Within r2SCAN+rVV10, K4BeAs2 (space group R-3m) is found to have a ΔH_f of -0.55 eV/atom. T2-MgAl2C2 was studied in r²SCAN, where its ΔH_f equals -0.19 eV/atom. CaInO2Cl (space group C2/m) was studied in r²SCAN, where its ΔH_f equals -2.38 eV/atom. ZnCN2 (space group I-42d) was studied in HSE06, where its ΔH_f equals -0.09 eV/atom. YPb3 (space group Pm-3m) was studied in r²SCAN, where its ΔH_f equals -0.37 eV/atom. In the lab, it shows a formation enthalpy of -112.1 kJ/mol (direct isoperibol calorimetry). Rh4Zn3As (space group P4/mmm) was studied in PBEsol, where its ΔH_f equals -0.44 eV/atom. Within r²SCAN, Al2Te2Se (space group Imm2) is found to have a ΔH_f of -0.69 eV/atom. Sc2Cr2TiO8 (space group C2/m) was studied in r²SCAN, where its ΔH_f equals -3.17 eV/atom. Within r2SCANh, Cs2CuMnCl6 (space group I4/mmm) is found to have a ΔH_f of -1.72 eV/atom. Within r²SCAN, Ni3Rh13 (space group Amm2) is found to have a ΔH_f of 0.03 eV/atom. Within r2SCAN+U, VWO4 (space group Pbcn) is found to have a ΔH_f of -2.28 eV/atom. Within r²SCAN, Mn2Fe3Ga3 (space group C2/m) is found to have a ΔH_f of -0.03 eV/atom. Y12Co6Cu (space group Im-3) was studied in r²SCAN, where its ΔH_f equals -0.04 eV/atom. Within r²SCAN, hexagonal Mg2Ni (space group P6222) is found to have a ΔH_f of -0.12 eV/atom. In experiments on it, the formation enthalpy is -36.3 kJ/mol (calorimetry). Within r²SCAN, Co10OsB3 (space group Fm-3m) is found to have a ΔH_f of -0.04 eV/atom. Within r²SCAN, Al is found to have a ΔH_f of 0.00 eV/atom. CaNi4O8 (space group R-3m) was studied in r²SCAN, where its ΔH_f equals -1.39 eV/atom. ScHf2N3 (space group P-3m1) was studied in r²SCAN, where its ΔH_f equals -2.04 eV/atom. Zr4Ir (space group I4/m) was studied in r²SCAN, where its ΔH_f equals -0.40 eV/atom. Within r²SCAN, Nb4Co4Si7 (space group I4/mmm) is found to have a ΔH_f of -0.64 eV/atom. Within r²SCAN, TiFeCoGe (space group F-43m) is found to have a ΔH_f of -0.38 eV/atom. Within r2SCAN+rVV10, chalcopyrite MgSiAs2 (space group I-42d) (no spin) is found to have a ΔH_f of -0.41 eV/atom. Within r²SCAN, CoScTe (space group F-43m) is found to have a ΔH_f of -0.77 eV/atom. Within HSE06, HfPS (space group C2/m) is found to have a ΔH_f of -1.29 eV/atom. Within r²SCAN, tetragonal spinel CuMn2O4 is found to have a ΔH_f of -1.71 eV/atom. Within r2SCAN+rVV10, Pb3TiO6 (space group Cmc21) is found to have a ΔH_f of -1.76 eV/atom. ordered AlAs0.5P0.5 (space group I-42d) was studied in r2SCAN+rVV10, where its ΔH_f equals -0.67 eV/atom. Within rev-vdW-DF2, As2TeSe2 (space group C2/m) is found to have a ΔH_f of -0.09 eV/atom. Within r²SCAN, zinc blende CoO is found to have a ΔH_f of -1.13 eV/atom. In experiments on CoO (Fm-3m), the formation enthalpy is -1.233 eV/atom. Within r²SCAN, SrIr2P2 (space group P3221) is found to have a ΔH_f of -1.04 eV/atom. Within r²SCAN, CrB-type CaSi (space group Cmcm) is found to have a ΔH_f of -0.61 eV/atom. Measurements on it find a formation enthalpy of -99.2 kJ/mol (give or take 0.023, at 298 K, from vapour pressures by Knudsen effusion). HT-clinoenstatite MgSiO3 was studied in r²SCAN, where its ΔH_f equals -3.06 eV/atom. When MgSiO3 (α1) is measured, the formation enthalpy is -1548.9 kJ/mol (298 K).